DFT results

cubic CoIr3 intermetallic [Pm-3m] | PBEsol+SOC | density of states N(E) averaged over approximately E_F ± 0.2 eV 1.374 states/eV per atom | average v_F 3.722 10⁵ m/s
Hf6PdGa2 [P-62m] | GGA-PBEsol | density of states N(E) averaged over approximately E_F ± 0.2 eV 0.905 states/eV per atom
tetragonal yttrium osmium germanide YOs2Ge2 [I4/mmm] | r²SCAN | density of states N(E) averaged over approximately E_F ± 0.2 eV 0.578 states/eV per atom | arithmetic mean of the Voigt and Reuss shear moduli 71.81 GPa | isotropic Young's modulus in the Voigt–Reuss–Hill (VRH) scheme 187.7 GPa | C11 258.3 GPa | C12 103.1 GPa | C13 122.3 GPa
Ti2CSn MAX phase [P63/mmc] | LDA | density of states N(E) averaged over approximately E_F ± 0.2 eV 0.482 states/eV per atom
tetragonal CaCo2Pb2 intermetallic [I4/mmm] | LAK | density of states N(E) averaged over approximately E_F ± 0.2 eV 0.392 states/eV per atom
cubic VCu intermetallic [Pm-3m], fixed VRu cell | r2SCAN+rVV10 | density of states N(E) averaged over approximately E_F ± 0.2 eV 0.838 states/eV per atom | average v_F 2.073 10⁵ m/s
hexagonal HfRhGa intermetallic [P-62m] | HSE06 (remark: doubtful) | density of states N(E) averaged over approximately E_F ± 0.2 eV 0.300 states/eV per atom
InSbSTe2 [Cm] | GGA-PBEsol | density of states N(E) averaged over approximately E_F ± 0.2 eV 0.474 states/eV per atom
trigonal Zr3Ti3CN2 [P31m] | GGA-PBEsol | density of states N(E) averaged over approximately E_F ± 0.2 eV 1.050 states/eV per atom | spin polarization P close to the Fermi level 4.68 % | highest spin moment of any atom 0.056 μB
monoclinic zirconium tantalum carbide ZrTa3C4 [C2/m], +1.6% [100] uniaxial strain, lateral dimensions fixed | vdW-DF-cx | density of states N(E) averaged over approximately E_F ± 0.2 eV 0.303 states/eV per atom
YPt2B2C [I4/mmm], -1% uniaxial strain along [001] | HSE06 | density of states N(E) averaged over approximately E_F ± 0.2 eV 0.279 states/eV per atom | energy difference ΔE with respect to the unstrained lattice 1.348 meV/atom | uniaxial normal stress (compression negative) -3.528 GPa
tetragonal LuZnSn2 intermetallic [P4/nmm] | MS-PBEl | density of states N(E) averaged over approximately E_F ± 0.2 eV 0.396 states/eV per atom
tetragonal scandium palladium antimonide Sc2PdSb3 [P-4m2], +1.5% (001) biaxial strain | optB88-vdW | density of states N(E) averaged over approximately E_F ± 0.2 eV 0.683 states/eV per atom
tetragonal cerium scandium silicide CeScSi [I4/mmm] | mBEEF (remark: doubtful: the cell isn't fully relaxed) | density of states N(E) averaged over approximately E_F ± 0.2 eV 1.113 states/eV per atom | spin polarization P close to the Fermi level 84.03 % | highest spin moment of any atom 1.226 μB; vs measured: CeScSi (P-1): ordered moment 1.51 μB (for Ce, 1.5 K, neutron powder diffraction)
tetragonal USbTe [I4/mmm] | LDA (VWN) | density of states N(E) averaged over approximately E_F ± 0.2 eV 2.836 states/eV per atom | spin polarization P close to the Fermi level 89.24 % | highest spin moment of any atom 2.196 μB; vs measured: USbTe (tetragonal P4/nmm): ordered moment 1.93 μB (single crystal, for U, magnetization)
tetragonal Cr8Co intermetallic [I4/mmm], under uniaxial strain of -2.4% in the [100] direction | r²SCAN | density of states N(E) averaged over approximately E_F ± 0.2 eV 0.795 states/eV per atom | spin polarization P close to the Fermi level 19.14 % | highest spin moment of any atom 1.699 μB
tetragonal silver copper gallium telluride AgCu2GaTe4 [I-42m] | HSE06 | density of states N(E) averaged over approximately E_F ± 0.2 eV 0.525 states/eV per atom
LuCr2Ga2 [I4/mmm] | GGA-PBEsol | density of states N(E) averaged over approximately E_F ± 0.2 eV 0.581 states/eV per atom | highest spin moment of any atom 2.133 μB
tetragonal Ru2CoPtNi2 intermetallic [P4mm] | GGA-PBEsol | density of states N(E) averaged over approximately E_F ± 0.2 eV 1.276 states/eV per atom | spin polarization P close to the Fermi level -12.66 % | highest spin moment of any atom 0.919 μB | MAE per atom (> 0 for easy axis) 0.012 meV/atom | volumetric magnetocrystalline anisotropy K_mc (positive for easy axis, negative for easy plane) 0.164 MJ/m³ | atomic orbital magnetic moment (most magnetic element) 0.034 μB
hexagonal MnNi5 intermetallic [P-62m], under biaxial strain of -2.25% in the (0001) plane, other dimensions fixed | HSE06 | density of states N(E) averaged over approximately E_F ± 0.2 eV 0.350 states/eV per atom | spin polarization P close to the Fermi level -40.26 % | highest spin moment of any atom 3.965 μB
CuF2 [P42/mnm] | PBEsol+SOC (remark: not the ground state) | density of states N(E) averaged over approximately E_F ± 0.2 eV 0.643 states/eV per atom | highest spin moment of any atom 0.568 μB | magnitude of the largest atomic orbital magnetic moment 0.107 μB; vs measured: CuF2 (P21/c): ordered moment 0.75 μB (for Cu, at 1.9 K, by neutron diffraction, on a powder)
MgSc2Co [P4/mmm] | revTPSS (remark: doubtful: the cell isn't fully relaxed) | density of states N(E) averaged over approximately E_F ± 0.2 eV 0.584 states/eV per atom | average v_F 3.695 10⁵ m/s | spin polarization P close to the Fermi level 25.32 % | highest spin moment of any atom 0.930 μB
NaGaBi [C2/m] | GGA-PBEsol | density of states N(E) averaged over approximately E_F ± 0.2 eV 0.128 states/eV per atom | arithmetic mean of the Voigt and Reuss shear moduli 4.75 GPa | isotropic Young's modulus in the Voigt–Reuss–Hill (VRH) scheme 13.17 GPa | Poisson's ratio (Voigt–Reuss–Hill average) 0.386 | longitudinal acoustic velocity (polycrystalline average) 2.087 km/s | shear sound speed (polycrystalline) 0.899 km/s
tetragonal Fe8Al intermetallic [I4/mmm] | r²SCAN | density of states N(E) averaged over approximately E_F ± 0.2 eV 0.670 states/eV per atom | spin polarization P close to the Fermi level -48.61 % | highest spin moment of any atom 2.693 μB
cubic potassium chloride KCl2 [Fm-3m] | rev-vdW-DF2 | density of states N(E) averaged over approximately E_F ± 0.2 eV 2.417 states/eV per atom | average v_F 1.738 10⁵ m/s | relative energy vs. the C2/m polymorph 329.3 meV/atom
orthorhombic lutetium indium silicide Lu2InSi2 [Immm] | HSEsol+SOC | density of states N(E) averaged over approximately E_F ± 0.2 eV 0.369 states/eV per atom
monoclinic La4Al3Ga intermetallic [C2/m] | rVV10 | density of states N(E) averaged over approximately E_F ± 0.2 eV 0.537 states/eV per atom
orthorhombic Ba2IrNiCd4 intermetallic [Amm2] | GGA-PBEsol | density of states N(E) averaged over approximately E_F ± 0.2 eV 0.555 states/eV per atom
tetragonal lanthanum iridium rhodium germanide La2Ir3RhGe4 [P-4m2] | BLYP (remark: doubtful: the k-mesh, or the interpolation on it, may be too coarse) | density of states N(E) averaged over approximately E_F ± 0.2 eV 0.570 states/eV per atom
cubic V3Fe intermetallic [Pm-3n] | OFR2 (remark: doubtful) | density of states N(E) averaged over approximately E_F ± 0.2 eV 0.757 states/eV per atom
tetragonal Nb3Au2 intermetallic [I4/mmm] | GGA-PBEsol | density of states N(E) averaged over approximately E_F ± 0.2 eV 0.690 states/eV per atom
WRh2Al [P4/mmm], +2% biaxial strain in the (100) plane | SCAN | density of states N(E) averaged over approximately E_F ± 0.2 eV 0.274 states/eV per atom | average v_F 6.741 10⁵ m/s | mean in-plane stress σ_∥ (positive = tensile) 10.52 GPa